Computed values

PET-OMat-S+D3(BJ) (machine-learned potential) predicts that HgZn7Te8 (space group Pm) (+3% biaxial strain in the (010) plane) has an average volume per atom of 30.1 Å³/atom.

PBE+D3(BJ) predicts that Mg2Cd2ZnHgTe6 (space group C2) has a hole effective mass mh* harmonically averaged over directions of 0.174 m0.

PBEsol gives Ag3Cu3Sn2 (space group Pm, monoclinic) (+1% biaxial strain in the (100) plane) an average volume per atom of 16.4 Å³/atom.

In the lab, unstrained CoTa2O6 (P42/mnm) shows a = 4.736, c = 9.173 Å (powder X-ray diffraction at room temperature). PBEsol predicts that CoTa2O6 (space group P42/mnm) (+0.75% uniaxial strain along [100]) has a lattice parameter c of 8.990 Å, a ρ of 8.424 g/cc, an average nearest-neighbor distance ⟨dNN⟩ of 1.990 Å, a shortest O–neighbor distance in the first coordination shell of 1.972 Å, a distance from oxygen to the furthest atom in its first coordination sphere of 2.078 Å and a mean ε_trans of -0.288 %.

PBE gives InBi (indium monobismuthide) (space group Immm, orthorhombic) a calculated bandgap energy of 0.00 eV.

LDA predicts that GeBi2S2Te2 (space group I-4m2) (at 4 GPa) has an average volume per atom of 26.8 Å³/atom.

r²SCAN gives Ru2Si (space group P63/mmc, hexagonal) an electronic DOS in a window of about ±0.2 eV centered on the Fermi energy of 1.250 states/eV per atom.

revPBE+D3(BJ) predicts that Mg5Hg (space group P2/m) (remark: doubtful: it includes the strain energy of another functional's geometry) has a ΔEf of -0.09 eV per atom.

LAK gives ordered Sn0.375Si0.625 (space group Cm, monoclinic) (-3.6% uniaxial strain along [100]) (remark: doubtful) an electronic DOS in a window of about ±0.4 eV centered on the Fermi energy of 0.076 states/eV per atom.

PBE+D3(BJ) gives ordered Hf0.5Zr0.5S2 (space group P-3m1, trigonal) (at 1 GPa) a volume strain εV of -2.573 %.

AM05 gives Fe3Co4Pt (space group Cmmm, orthorhombic) (-2.4% uniaxial strain along [001]) an electronic DOS in a window of about ±0.2 eV centered on the Fermi energy of 0.703 states/eV per atom, a near-EF spin polarization of -43.69 % and a largest local spin magnetic moment μ_spin of 2.718 μ_B.

Experiment gives AgI (phase not stated) a density of 5.68 g/cm³ (298 K). r²SCAN predicts that AgI (space group Fm-3m) has a ρ of 6.793 g/cc, an average nearest-neighbor distance ⟨dNN⟩ of 3.062 Å, an a-axis length of 6.123 Å and a mean distance between the iodine site and the 6 closest atoms of 3.062 Å.

LDA gives ordered SrHf0.5Zr0.5O3 (space group Fm-3m, cubic) a calculated minimum direct band gap of 3.414 eV.

PBEsol predicts that LuAlGa2O6 (space group Cm, monoclinic) has a calculated bandgap energy of 2.44 eV.

PBE predicts that PtAu (space group Pm-3m, cubic) has a compression modulus of 186 GPa.

PBE predicts that Sc4CrB3 (space group P63/mmc, hexagonal) has a ΔEf of 0.25 eV per atom.

r²SCAN gives CoPt3Ge4 (space group Pm, monoclinic) (+2.25% biaxial strain in the (001) plane, other dimensions held) an electronic DOS in a window of about ±0.2 eV centered on the Fermi energy of 0.347 states/eV per atom, an elastic strain energy of 17.84 meV/atom and an average in-plane normal stress (+ tensile, − compressive) of 7.769 GPa.

PBE gives K2OsCl4Br2 (space group Imm2) (remark: doubtful: it includes the strain energy of another functional's geometry) a ΔEf of -1.12 eV per atom.

PBE predicts that Zr4HfCN4 (space group R3m, rhombohedral) has a calculated bandgap energy of 0.00 eV.

HSE06@PBE gives PbSbAsO6 (space group P-31c) (+1.2% biaxial strain in the (0001) plane) a calculated minimum direct band gap of 3.371 eV.

MACE-MPA-0 (machine-learned potential) gives SrPbSc4O8 (space group Amm2, orthorhombic) a VRH shear modulus G of 65.32 GPa, a Hill-averaged Young's modulus of 167.7 GPa, a ν (Hill average) of 0.284, a polycrystalline longitudinal sound velocity of 6.298 km s⁻¹, a polycrystalline shear wave velocity of 3.460 km s⁻¹ and a Debye temperature from elastic wave velocities of 487.1 K.

HSE06@PBE predicts that a sheet of Sn2PtS4Se2 (-0.8% biaxial strain in its plane) has an electron affinity (EA) of 4.63 eV.

r2SCAN+D4 predicts that a sheet of BiSbSe3 (+2.25% biaxial strain in its plane) has a CBM effective mass of 0.12 m0.

PBE predicts that ordered Mg0.2Zn0.8O (space group R3m, rhombohedral) (+3% biaxial strain in the (0001) plane) has a CBM effective mass of 0.16 m0.

Measurements on Ag2O (Pn-3m) find a volume of 17.98 Å³/atom (diffraction). LDA predicts that cuprite-type argentous oxide has an average volume per atom of 16.7 Å³/atom.

SevenNet-0 (machine-learned potential) gives Ta2AsP (space group P-6m2) (remark: without LO-TO splitting) a highest phonon wavenumber at q = 0 (without LO–TO splitting) of 301 1/cm.

PBE predicts that Al12Sb3PAs8 (space group Cm, monoclinic) (+1.5% biaxial strain in the (001) plane) has an average volume per atom of 25.3 Å³/atom.

PBEsol gives TaWCo6 (space group P-6m2) (-0.75% biaxial strain in the (11-20) plane) an average volume per atom of 11.2 Å³/atom.

r2SCAN+D4 predicts that rhombohedral BiAlO3 (-2.25% biaxial strain in the (0001) plane) has a calculated minimum direct band gap of 3.369 eV.

PBE predicts that ordered Ga0.75Al0.25P0.75As0.25 (space group Cm, monoclinic) (-1.5% biaxial strain in the (001) plane) has a CBM effective mass of 0.14 m0.

LDA predicts that CuAgIn5Sn (space group P4mm, tetragonal) (at 0.5 GPa) (remark: doubtful) has an electronic DOS in a window of about ±0.2 eV centered on the Fermi energy of 0.357 states/eV per atom.

PBEsol gives MnSe (manganese monoselenide) (space group I-4m2, tetragonal) (on the lattice of MnS) a total magnetic moment per atom of 0.00 μ_B/atom.